Q: What does r2SCAN give for Ra3SrSi2O8 [C2/c]?
A: The net moment is 0.00 μB/atom.

Task: estimate the r2SCAN+DMFT at 600 K with a fixed double counting result for hexagonal Co3Cu2Y [No. 191] (double counting: fixed, bands: r2scan, kelvin: 600).
Answer: magnetic ions' share of the states at the poorer edge of the gap by DMFT, taken as 0 if there is no gap or a wide band sets it 0.00 %

Task: estimate the r2SCAN result for Co3N [P6322].
Answer: net moment 0.00 μB/atom

Q: What does r2SCAN+rVV10 give for GaGeSb [Imm2]?
A: The energy of formation is -0.09 eV/atom.

Q: What does r2SCAN give for cubic Al12Fe [No. 204]?
A: The density is 3.08 g/cm³, the energy above competing phases is 24 meV/atom, the cohesive energy is 3.72 eV/atom and the states at Fermi level is 0.21 per eV per atom.

Task: estimate the r2SCAN result for rhombohedral B4CrMo [No. 160].
Answer: volume 8.4 Å³/atom

Q: What does r2SCANh give for KNaMo2O6 [P4/mmm]?
A: The calculated band gap is 0.00 eV.

Task: estimate the r2SCAN+rVV10 result for Bi2SiSe5 [Cmc21].
Answer: energy of formation -0.29 eV/atom

Q: What does r2SCAN give for tetragonal CaCo2P2 [No. 139]?
A: The density is 5.19 g/cm³, the energy above competing phases is -42 meV/atom, the cohesive energy is 4.52 eV/atom and the states at Fermi level is 0.44 per eV per atom.

Q: What does r2SCAN give for orthorhombic germanium disulphide (GeS2) [No. 72]?
A: The energy of formation is -0.37 eV/atom.
In experiments on GeS2 (phase not stated), the formation enthalpy is -125.4 kJ/mol, or -0.4332 eV/atom (298 K).

Q: What does r2SCAN give for trigonal Fe4O9Rh2 [No. 165]?
A: The largest atomic moment is 3.73 μB, the magnetisation is 0.00 T and the lead of parallel spins over the best other order is -214 meV per magnetic atom.

Task: estimate the PBEsol result for the (100) surface plane of tetragonal CoPd2Ti [No. 123].
Answer: surface energy 2.38 J/m2

Q: What does r2SCAN give for trigonal H8Mg2RuSr [No. 164]?
A: The energy to give off H2 is 0.97 eV per molecule and the mass that the first step gives off as H2 is 1.23 %.

Q: What does r2SCAN give for the (10-13) surface plane of hexagonal AlNTi2 [No. 194]?
A: The surface energy is 2.19 J/m2.

Task: estimate the r2SCAN+rVV10 result for Hg2Zn3O5 [P21].
Answer: calculated least direct gap 1.09 eV

Q: What does r2SCAN give for monoclinic Cd2La2MnP4 [No. 11]?
A: The net moment is 0.00 μB/atom.

Task: estimate the r2SCAN result for cubic CuLi2Pt [No. 225].
Answer: energy of formation -0.30 eV/atom

Task: estimate the r2SCAN result for Sc4BN5 [Pca21].
Answer: volume 10.3 Å³/atom

Q: What does r2SCAN+U give for rhombohedral Cu3NiO6 [No. 166]?
A: The volume is 13.6 Å³/atom.

Task: estimate the r2SCAN result for SiS2 [P42/nmc].
Answer: volume 21.9 Å³/atom
As measured, SiS2 (I-42d) has a volume of 21.34 Å³/atom (diffraction).

Q: What does r2SCAN+rVV10 give for monoclinic Al6O10 [No. 12]?
A: The net moment is 0.00 μB/atom.

Q: What does r2SCAN+U give for orthorhombic AsCs4F15Mn3 [No. 59]?
A: The largest atomic moment is 4.28 μB, the magnetisation is 0.00 T and the lead of parallel spins over the best other order is -19 meV per magnetic atom.

Q: What does r2SCAN give for the (001) surface plane of tetragonal NaNbO6SrV [No. 98]?
A: The surface energy is 1.03 J/m2.

Task: estimate the PBEsol+DMFT at 600 K result for orthorhombic Cr4Ga3N3V2 [No. 63].
Answer: magnetic ions' share of the states at the poorer edge of the gap by DMFT, taken as 0 if there is no gap or a wide band sets it 0.00 %